DFT results

Q: What does r2SCAN meta-GGA give for WGeSi (I4mm)?
A: The average volume per atom is 14 Å³ per atom.

Task: estimate the PET-OMat-S (machine-learned potential) result for GaAs (-3% (111) biaxial strain).
Answer: ΔE vs. the undeformed cell 19.57 meV per atom and avg. in-plane stress (+ = tension) -4.647 GPa

Q: What does PET-OMAD-S (machine-learned potential) give for Rh3Ti (Pm-3m) (remark: without LO-TO splitting)?
A: The maximum zone-center phonon frequency (no LO-TO splitting) is 222 cm^-1.

Q: What does AM05 give for BaCd (Pm-3m)?
A: The density of states within about 0.2 eV of the Fermi energy is 0.636 states/eV per atom and the Fermi-surface average of v_F is 6.911 10⁵ m/s.

Q: What does PBE+D4 give for c-BAs (+3% (001) biaxial strain)?
A: The harmonic mean of the directional hole effective masses is 0.213 m0, the ΔE vs. the undeformed cell is 22.17 meV per atom and the avg. in-plane stress (+ = tension) is 8.381 GPa.

Q: What does PBE+D3 give for GaAlN2 (P3m1) (+2% biaxial strain in the (11-20) plane, other dimensions held)?
A: The calculated lowest direct bandgap is 2.411 eV.

Q: What does DFT (PBEsol) give for YRbS2 (R-3m)?
A: The ρ_calc is 3.746 g/cm^3, the average nearest-neighbour interatomic distance is 2.877 Å, the cell parameter a is 4.018 Å, the c lattice constant is 22.68 Å and the mean distance between the yttrium site and the 6 closest atoms is 2.743 Å.
As measured, it has a = 4.044 Å (X-ray diffraction).

Task: estimate the r2SCAN meta-GGA result for Hf2ZrNbN4 (I-4m2).
Answer: bulk modulus K 283 GPa

Q: What does DFT (PBE) give for CsCl-type OsTi?
A: The average volume per atom is 15 Å³ per atom.
In the lab, it shows a volume of 14.61 Å³/atom (diffraction).

Task: estimate the PBE+D3(BJ) result for MgO ((001) biaxial strain, ε_∥ = -1.5%, ε_⊥ = 0).
Answer: ΔE vs. the undeformed cell 5.605 meV per atom and avg. in-plane stress (+ = tension) -6.643 GPa

Q: What does DFT (PBEsol) give for AlB2P2As (I-4m2)?
A: The harmonic mean of the directional hole effective masses is 0.279 m0, the arithmetic mean of the Voigt and Reuss shear moduli is 88.40 GPa, the VRH Young's modulus is 214.2 GPa, the C11 is 254.2 GPa and the C12 is 31.65 GPa.

Q: What does DFT (PBE) give for NaCl?
A: The average volume per atom is 23 Å³ per atom.
In the lab, it shows a volume of 22.43 Å³/atom (diffraction).

Task: estimate the rVV10 result for ordered Hf0.5Zr0.5VN2 (P4/mmm).
Answer: net magnetization 0.3 μ_B/atom

Q: What does DFT (PBEsol) give for rock-salt CaSe (Fm-3m)?
A: The bulk modulus K is 52 GPa.
When it is measured, the bulk modulus is 51 GPa.

Q: What does DFT (PBE) give for δ-HfN (at p = 5 GPa)?
A: The average volume per atom is 11 Å³ per atom.
Experimentally, HfN (Fm-3m) at ambient pressure has a volume of 11.53 Å³/atom (diffraction).

Q: What does SevenNet-0 (machine-learned potential) give for Bi2LaSr3 (Immm)?
A: The formation energy is -0.8 eV per atom.